First-principles data

Within DFT-r2SCAN, FeMg6Ge2 (P-62m) (remark: doubtful: the run may have ended in a false, metastable or unconverged electronic or spin state; without LO-TO splitting) is found to have a highest optical phonon frequency at Γ of 313 cm^-1. Within CHGNet 0.3.0 (machine-learned potential), AlIn2VO6 (No. 146) (remark: without LO-TO splitting) is found to have a highest optical phonon frequency at Γ of 635 cm^-1. Ga2In2PSb3 (No. 99) was studied in PET-OMAD-S (machine-learned potential) (remark: without LO-TO splitting), where its highest optical phonon frequency at Γ equals 283 cm^-1. Ga4GeO4 (Cmc21) was studied in SevenNet-l3i5 (machine-learned potential) (remark: without LO-TO splitting), where its highest optical phonon frequency at Γ equals 588 cm^-1. PbGa2Se2Te2 (Cccm) was studied in DFT-r2SCAN (remark: without LO-TO splitting), where its highest optical phonon frequency at Γ equals 263 cm^-1. Pb3MgSe4 (No. 215) was studied in DFT-r2SCAN (remark: without LO-TO splitting), where its highest optical phonon frequency at Γ equals 232 cm^-1. Within optB88-vdW, AuInSTe (R3m) (remark: without LO-TO splitting) is found to have a highest optical phonon frequency at Γ of 199 cm^-1. Within DFT (LDA), MgK2Cl2I2 (No. 139) (remark: without LO-TO splitting) is found to have a highest optical phonon frequency at Γ of 304 cm^-1. Within MACE-MPA-0+D3(BJ) (machine-learned potential), In2TeSe (No. 187) (remark: without LO-TO splitting) is found to have a highest optical phonon frequency at Γ of 206 cm^-1. SnBa6SiO2 (No. 123) was studied in DFT-PBEsol (remark: without LO-TO splitting), where its highest optical phonon frequency at Γ equals 305 cm^-1. Within MACE-MPA-0 (machine-learned potential), Ga3In2NSb4 (No. 160) (remark: without LO-TO splitting) is found to have a highest optical phonon frequency at Γ of 541 cm^-1. Within MACE-MPA-0 (machine-learned potential), Hg3PbTe4 (P-43m) (remark: without LO-TO splitting) is found to have a highest optical phonon frequency at Γ of 101 cm^-1. Within PET-OMat-S+D3(BJ) (machine-learned potential), C3H5N5 (No. 14) (2 GPa) (remark: without LO-TO splitting) is found to have a highest optical phonon frequency at Γ of 3105 cm^-1. PbTlBr3 (No. 62) was studied in SevenNet-0 (machine-learned potential) (remark: without LO-TO splitting), where its highest optical phonon frequency at Γ equals 110 cm^-1. ZnCaSr4 (No. 123) was studied in PET-OMAD-S (machine-learned potential) (remark: without LO-TO splitting), where its highest optical phonon frequency at Γ equals 129 cm^-1. Within EAM (force field), Cu3Pd2 (No. 139) (remark: doubtful: it relaxed to a cell whose proportions differ from the given one's by over 8%; without LO-TO splitting) is found to have a highest optical phonon frequency at Γ of 214 cm^-1. GaAl2P3 (P3m1) (+0.8% uniaxial strain along [0001]) was studied in DFT-PBEsol (remark: without LO-TO splitting), where its highest optical phonon frequency at Γ equals 436 cm^-1. PbRhTiLi (No. 216) was studied in rVV10 (remark: without LO-TO splitting), where its highest optical phonon frequency at Γ equals 357 cm^-1. Within MACE-MPA-0+D3(BJ) (machine-learned potential), TaPb2ScO6 (No. 87) (remark: without LO-TO splitting) is found to have a highest optical phonon frequency at Γ of 788 cm^-1. Measurements on TaPb2ScO6 (Fm-3m) find a highest zone-centre phonon of 830 cm⁻¹ (Raman scattering). UCdO4 (R-3m) (+3% biaxial strain in the (0001) plane) was studied in DFT-r2SCAN (remark: without LO-TO splitting), where its highest optical phonon frequency at Γ equals 675 cm^-1. Within HSE06+D3(BJ), C12H9NOS2 (No. 14) (1 GPa) (remark: without LO-TO splitting) is found to have a highest optical phonon frequency at Γ of 3306 cm^-1. TaNi6Ge (P4/mmm) was studied in PET-OMat-S (machine-learned potential) (remark: without LO-TO splitting), where its highest optical phonon frequency at Γ equals 261 cm^-1. Zr2Sn2S7Se (No. 156) was studied in PET-OMat-S+D3(BJ) (machine-learned potential) (remark: without LO-TO splitting), where its highest optical phonon frequency at Γ equals 357 cm^-1. MoSiC2 (No. 115) (2.5 GPa) was studied in DFT-PBEsol (remark: without LO-TO splitting), where its highest optical phonon frequency at Γ equals 729 cm^-1. Ti4Si2SnPb (No. 10) was studied in DFT-PBEsol (remark: without LO-TO splitting), where its highest optical phonon frequency at Γ equals 440 cm^-1. Sr4Pt3P (Pmm2) was studied in DFT-HSE06 (remark: without LO-TO splitting), where its highest optical phonon frequency at Γ equals 324 cm^-1. Within MACE-MPA-0 (machine-learned potential), Nb3Sb2 (No. 166) (remark: without LO-TO splitting) is found to have a highest optical phonon frequency at Γ of 193 cm^-1. PbZrSr2O6 (No. 12) was studied in DFT-PBEsol (remark: without LO-TO splitting), where its highest optical phonon frequency at Γ equals 712 cm^-1. Within r2SCAN+D3(BJ), C14H16Cu2N8S4 (No. 2) (1 GPa) (remark: without LO-TO splitting) is found to have a highest optical phonon frequency at Γ of 3608 cm^-1. Ni3IrY2 (No. 166) was studied in DFT-PBEsol (remark: without LO-TO splitting), where its highest optical phonon frequency at Γ equals 267 cm^-1. InSc4MgC2 (No. 187) was studied in PET-OMat-S (machine-learned potential) (remark: without LO-TO splitting), where its highest optical phonon frequency at Γ equals 481 cm^-1. Within DFT (LDA), TaHf (No. 221) (-2.25% (001) biaxial strain) (remark: without LO-TO splitting) is found to have a highest optical phonon frequency at Γ of 148 cm^-1.